Simulation summary

CuSe2 (Pnnm), (100) surface, 9.9 Å film by DFT (PBEsol) => E_surf 0.55 J m⁻²
PdNiGeSi (P21/m), (010) surface, 5.1 Å film by DFT (PBE) => workfunction 4.46 eV
Mn₂GaAl₂Ge (P4mm) by DFT (PBE) => unit-cell edge length a 3.873 Å, unit cell dimension c 6.031 Å
(112̄0)-oriented TaNbC surface (P3m1), 4.7 Å film by DFT (PBE) (remark: doubtful: it includes the strain energy of another functional's geometry) => E_surf 3.23 J m⁻²
TaTi3Si4 (Pmmm) by DFT (PBE) => enthalpy of formation -0.45 eV per atom
NiAs-type ScTe (P63/mmc), Y substituting for Sc, under +1% of biaxial strain in the (0001) plane, 1 in 18 by DFT (PBEsol) => unit-cell edge length a 4.083 Å, unit cell dimension c 6.915 Å, average distance from the dopant site to its 6 nearest neighbors 3.007 Å, relative variation of the volume per atom 0.743 %
Pt₂GeSi (Pm), neutral germanium-on-silicon antisite defect (site 4 of 4), 32-atom cell by rev-vdW-DF2 => density of states within about 0.4 eV of the Fermi energy 0.267 states/eV per atom
GeSi₉ (P1) by SCAN => calculated widest band gap in the vicinity of the Fermi level 0.768 eV, calculated electronic gap between occupied and empty levels 0.768 eV
TaSiC₂ (P3m1), neutral carbon vacancy (site 4 of 6), 36-atom cell by DFT (PBE) => density of states within about 0.4 eV of the Fermi energy 0.308 states/eV per atom
ThSb (Fm-3m), (001) surface, 15.7 Å film by DFT (r2SCAN) => mean NN distance 3.137 Å, separation of the film's two opposite outermost atomic planes 13.25 Å, shortest nearest-neighbor distance 3.060 Å
(001)-oriented tetragonal γ-lithium metaaluminate surface, 4.7 Å film by DFT (PBE) => ionization energy 6.07 eV
MnP-type PtGe (Pnma), (001) surface, 6.2 Å film by DFT (LDA) => workfunction 4.87 eV
VNi₃Te₈ (C2/m), ultrathin sheet, 2 layers by rVV10 => density of states within about 0.2 eV of the Fermi energy 0.611 states/eV per atom, spin polarization near the Fermi level 18.50 %, maximum site-projected spin moment 1.518 Bohr magnetons
YSc₂N₃ (P2/m), oxygen atom occupying a nitrogen lattice site (site 4 of 4), 1 in 12 by DFT (r2SCAN) => calculated widest band gap in the vicinity of the Fermi level 0.468 eV, calculated electronic gap between occupied and empty levels 0.000 eV
Ga₃As₂Sb (Imm2) by revPBE (remark: doubtful: it includes the strain energy of another functional's geometry) => enthalpy of formation -0.25 eV per atom
AlGa₅As₄Sb₂ (P1) by DFT (r2SCAN) => electron band mass 0.06 m₀
(100)-oriented Mg₃Zn₂O₅ surface (C2/m), 12.8 Å film by DFT (LDA) => mean NN distance 1.996 Å, separation of the film's two opposite outermost atomic planes 11.91 Å, shortest nearest-neighbor distance 1.850 Å
LaPd₅ (P6/mmm) by PET-OMat-S (machine-learned potential) => volume 18.8 A^3/atom [observed: volume 17.97 Å³/atom (diffraction)]
Sn₂Ge₃Si₇ (P3m1), phosphorus atom occupying a silicon lattice site (site 6 of 7), 14.3% P by rVV10 => density of states within about 0.4 eV of the Fermi energy 0.183 states/eV per atom
Mg3Cd3SeTe5 (P3m1) by HSEsol => calculated widest band gap in the vicinity of the Fermi level 1.456 eV, calculated electronic gap between occupied and empty levels 1.456 eV
(001)-oriented Ru₂Pt surface (Immm), 8.2 Å film by DFT (PBEsol) => workfunction 4.36 eV
rutile (titania), (100) slab, 4.6 Å film by rSCAN => calculated band gap Eg 3.63 eV [observed: bulk TiO2 (rutile, P42/mnm): band gap 3.03 eV]
CsRbNa2Be2F8 (P3) by PET-MAD-S 1.6 (machine-learned potential) => Voigt–Reuss–Hill shear modulus 9.84 GPa, Young's modulus (Voigt–Reuss–Hill average) 26.57 GPa, highest Γ-point phonon frequency of the simulation cell 845.2 cm^-1, VRH Poisson's ratio 0.350, longitudinal sound speed in the polycrystalline material 3.744 km s⁻¹, aggregate shear-wave velocity VS 1.797 km s⁻¹
AsP (C2), ultrathin sheet, 2 layers by PBE+D3 => ionization energy 4.35 eV
Sr₂ZnN₂ (I4/mmm), aluminum atom occupying a zinc lattice site, 1 in 5 by DFT (PBEsol) => substitution energy E_sub -0.31 eV
tungsten disulphide (P6₃/mmc), ultrathin sheet, 2 layers by DFT (LDA) => conduction band minimum below the vacuum level 4.28 eV [observed: WS2 (R3m): electron affinity 3.62 eV (film, 1 layer, inverse photoemission with UPS)]
(112̄0)-oriented Ga₂PSb surface (R3m), 4.1 Å film by DFT (PBE) => conduction band minimum below the vacuum level 3.75 eV
black arsenic, ultrathin sheet, 2 layers by DFT (LDA) => ionization energy 4.41 eV
HfZrN₂ (P4/mmm) by PET-OMAD-S (machine-learned potential) => bulk modulus 255 GPa
(110)-oriented chalcopyrite cadmium germanium diphosphide surface, 8.1 Å film by DFT (PBEsol) => ionization energy 5.34 eV
Ru₂RhNiAl₄ (Cmmm) by PW91 => density of states within about 0.4 eV of the Fermi energy 0.372 states/eV per atom
elemental silver, (001)-cut slab, about 10 Å thick, with Ni for the outermost Ag by DFT (PBE) => workfunction 4.60 eV